Calculated properties

[PBE+U] GdNi5As3 [No. 63]: unit cell dimension a = 3.702 angstrom, lattice constant b = 12.17 angstrom, unit-cell parameter c = 11.76 angstrom
[PBEsol] A15 V3Si [Pm-3n]: unit cell dimension a = 4.649 angstrom, density = 5.978 g/cm3, avg. NN distance rNN = 2.393 angstrom [observed: a = 4.721 Å (A15 (beta-W type), X-ray diffraction), density 5.69 g/cm³ (A15, X-ray density, fast-neutron irradiated, 22.2e18 cm-2, from lattice parameter)]
[GLLB-SC] HfTi3O8 [No. 21], -3% biaxial strain in the (001) plane (remark: doubtful): harmonic mean of the directional hole effective masses = 3.055 mₑ
[PBEsol] WNi [No. 123], -3.6% biaxial strain in the (001) plane: minimum optical phonon frequency ω_min at the Γ point (imaginary modes negative) = 176.7 cm^-1
[PBE] Sc4AlN5 [No. 166] (remark: doubtful: the gap is so narrow that the bands may be inverted): effective mass of electrons = 0.27 mₑ
[PBE] TaMoCo4Ni2 [No. 38]: magnetization M = 0.1 μB per atom
[HSE06] TiSiC2 [P3m1], +1% uniaxial strain along [0001]: calculated E_gap = 1.7 eV
[PBE+D3(BJ)] Ta3MoS7Se [P3m1]: E_f = -1.1 eV atom⁻¹
[PBE] AgIn4AuSn4 [C2], on the lattice of CuIn4AuSn4: density of states N(E) averaged over approximately EF ± 0.2 eV = 0.453 states/eV per atom
[GFN1-xTB (tight binding)] WMoSe4 [P-6m2]: V/N = 19 Å3/atom
[HSE06@PBE] Al3As2Sb [No. 156], -0.75% uniaxial strain along [0001]: calculated lowest direct bandgap = 1.423 eV
[PBEsol] BaSrIrO4 [No. 107], +2.4% biaxial strain in the (001) plane: lattice strain perpendicular to the (001) planes = -1.322 %
[HSEsol] Y2PbSnO6 [R-3]: calculated lowest direct bandgap = 4.372 eV
[r²SCAN+rVV10] diantimony tritelluride [No. 166], +1.5% biaxial strain in the (0001) plane: V/N = 33 Å3/atom [observed: unstrained Sb2Te3 (R-3m): volume 31.97 Å³/atom (302 K, diffraction)]
[PBE0@PBE] Ca2CdSnCl8 [No. 99]: calculated E_gap = 3.7 eV
[PBE+U] CaVPbO5 [No. 12]: highest spin magnetic moment among all atomic sites = 0.000 Bohr magnetons
[PBE] CdZn3S4 [No. 156]: V/N = 22 Å3/atom
[PBEsol] Cd2STe [No. 156], +3% biaxial strain in the (0001) plane: E_strain = 11.92 meV per atom, mean in-plane stress (negative in compression) = 2.227 GPa
[PBE] PdMn [P-3m1] (remark: doubtful): density of states N(E) averaged over approximately EF ± 0.2 eV = 1.163 states/eV per atom, mean Fermi velocity ⟨vF⟩ = 3.125 10⁵ m/s
[PBEsol] MgCdHg3S5 [No. 44]: minimum optical phonon frequency ω_min at the Γ point (imaginary modes negative) = 24.48 cm^-1
[LDA] Sb2STe2 [No. 160], -0.5% biaxial strain in the (0001) plane: V/N = 28 Å3/atom
[MACE-MPA-0+D3(BJ) (machine-learned potential)] HfSnSe4 [No. 164], +1.6% biaxial strain in the (0001) plane: E_strain = 4.968 meV per atom, mean in-plane stress (negative in compression) = 1.904 GPa
[PBEsol] W2Ta3 [No. 69] (remark: without LO-TO splitting): top zone-centre optical mode = 194 cm^-1
[r²SCAN] In5GaSb6 [No. 115]: calculated E_gap = 0.0 eV
[MS2] ScPb2NbO6 [No. 38], -1.5% biaxial strain in the (001) plane, other dimensions held (remark: doubtful): effective mass of electrons = 0.52 mₑ
[PBE] CeRhIn5 [No. 123], -3.6% biaxial strain in the (001) plane: lattice strain perpendicular to the (001) planes = 3.008 %
[MACE-MPA-0 (machine-learned potential)] In2AlGaS6 [No. 1]: E_f = -0.7 eV atom⁻¹
[CHGNet 0.3.0 (machine-learned potential)] CuIn2SnO6 [No. 187], +1% biaxial strain in the (0001) plane, other dimensions held: E_strain = 2.517 meV per atom, mean in-plane stress (negative in compression) = 2.986 GPa
[PET-OMat-S (machine-learned potential)] Mn2OSe [No. 115], -2% biaxial strain in the (001) plane: E_strain = 0.302 meV per atom, mean in-plane stress (negative in compression) = 0.302 GPa
[PBE+D3(BJ)] B4N3P [No. 44]: V/N = 11 Å3/atom
[BLYP] GaAlN2 [No. 156], -2.4% biaxial strain in the (11-20) plane: mean electronic dielectric constant ε∞ = 4.901, zero-frequency electronic refractive index (directional average) = 2.214 [observed: Al0.5Ga0.5N (alloy, P63mc): electronic permittivity 4.4 (film, in the basal plane, infrared ellipsometry)]
[GFN1-xTB (tight binding)] In5P3As2 [No. 160]: minimum optical phonon frequency ω_min at the Γ point (imaginary modes negative) = 16.73 cm^-1